Ti2Nb [P-3m1, No. 164] | PET-OMat-S (machine-learned potential) | lowest optical phonon frequency at Γ (imaginary shown as negative): -88.81 cm⁻¹
Na3SbS4 [I-43m, No. 217], ε_[111] = -2%, uniaxial | DFT-PBEsol | computed lowest direct bandgap: 1.837 eV
YVAs2 [P4/mmm] | DFT-PBEsol | magnetic moment: 0.00 μ_B/atom
Zn6WO8 [Fm-3m, No. 225], under 8 GPa pressure | PET-OMAD-S (machine-learned potential) | mean atomic volume: 10.2 Å3/atom
Ba3ZrTi2O9 [P-3m1, No. 164] | rigid-ion Morse (force field) | mean atomic volume: 13.4 Å3/atom
Hf4CdAlC2 [P-6m2, No. 187] | DFT-PBE | crystal density: 10.55 g/cm3 | mean nearest-neighbour distance: 2.475 angstrom | a: 3.285 angstrom | unit cell dimension c: 14.77 angstrom | average nearest-neighbor distance at the 3-coordinate Hf site: 2.270 angstrom
CaAgGe [P-62m, No. 189], +0.5% (0001) biaxial strain | SevenNet-l3i5 (machine-learned potential) | energy relative to the unstrained structure: 0.202 meV per atom | mean in-plane stress σ∥ (positive = tensile): 0.288 GPa
Eu2CdB2O6 [C2/m, No. 12] | PBE+U | a: 9.444 angstrom | cell length b: 5.280 angstrom | unit cell dimension c: 6.454 angstrom | lattice parameter β (conventional cell): 118.4 deg
MnRu2Co [P3m1, No. 156], constrained to the MnFe2Co lattice | DFT-PBEsol | computed energy gap: 0.00 eV
Pb2SSe, sheet | rev-vdW-DF2 | mean nearest-neighbour distance: 2.840 angstrom | separation of the outermost nuclei along the surface normal: 8.919 angstrom | a: 4.294 angstrom | average nearest-neighbor distance at the 3-coordinate Pb site: 2.971 angstrom
GaAlNSb [Pmm2, No. 25] | DFT-PBE | crystal density: 5.047 g/cm3 | mean nearest-neighbour distance: 2.154 angstrom | a: 3.171 angstrom | cell length b: 4.111 angstrom | unit cell dimension c: 5.866 angstrom | average nearest-neighbor distance at the 4-coordinate Sb site: 2.814 angstrom
ordered AlAs0.5Sb0.5 [R3m, No. 160] | DFT (LDA) | lowest optical phonon frequency at Γ (imaginary shown as negative): 60.36 cm⁻¹
zinc-blende Si0.5Ge0.5 [F-43m, No. 216], +0.75% (001) biaxial strain | DFT-PBEsol (remark: without LO-TO splitting) | highest optical phonon frequency at Γ: 404 cm⁻¹; vs expt.: Si0.5Ge0.5 (diamond-type random alloy, Fd-3m): highest zone-centre phonon 490 cm⁻¹ (film, 300 K, Raman scattering)
AgCrTe2 [R3m, No. 160], +1% (0001) biaxial strain | r2SCAN+rVV10 | maximum local spin moment: 3.205 Bohr magnetons | energy relative to the unstrained structure: 1.250 meV per atom | mean in-plane stress σ∥ (positive = tensile): 0.771 GPa
TaO2F [P4/mmm, No. 123], ε_[110] = +1.5%, uniaxial | SCAN | computed energy gap: 1.85 eV; vs expt.: unstrained TaO2F (Pm-3m): optical gap 4.1 eV (powder, diffuse reflectance)
K4AlTaCl12 [R-3m], +1.6% biaxial strain in the (10-10) plane | DFT-PBEsol | harmonic average of the effective mass of holes over crystal directions: 2.051 m_0 | energy relative to the unstrained structure: -0.205 meV per atom | mean in-plane stress σ∥ (positive = tensile): 0.272 GPa
Ge5SiC2 [R3m], -2% biaxial strain in the (0001) plane | AM05 | mean atomic volume: 16.5 Å3/atom
AuBiCl4 [Cmmm, No. 65] | PBE+D3(BJ) | formation energy per atom: -0.67 eV per atom
ordered Ga0.5Al0.5N [P3m1, No. 156], +2.4% (0001) biaxial strain | mBJ | computed energy gap: 3.25 eV
CO2 [P6_422, No. 181] | DFT-PBEsol | mean atomic volume: 8.1 Å3/atom; vs expt.: CO2 (Pa-3): volume 14.82 Å³/atom (150 K, diffraction)
MoP2 [Cmc2_1, No. 36], shear strain of +4.5% between the [100] and [010] directions | DFT (r2SCAN) | computed energy gap: 0.00 eV; vs expt.: unstrained MoP2 (orthorhombic Cmc21): band gap 0 eV (metallic, no gap)
MnO [R-3m], +2% uniaxial strain along [11-20] | DFT-PBE | magnetic moment: 0.00 μ_B/atom
CdIn2Se2Te2 [C2], +3% uniaxial strain along [100] | hybrid DFT (HSE06) | computed energy gap: 1.37 eV
Sn [Pm-3m] | PET-OMat-S (machine-learned potential) | mean atomic volume: 29.4 Å3/atom; vs expt.: Sn (I41/amd): volume 27.06 Å³/atom (298 K, diffraction)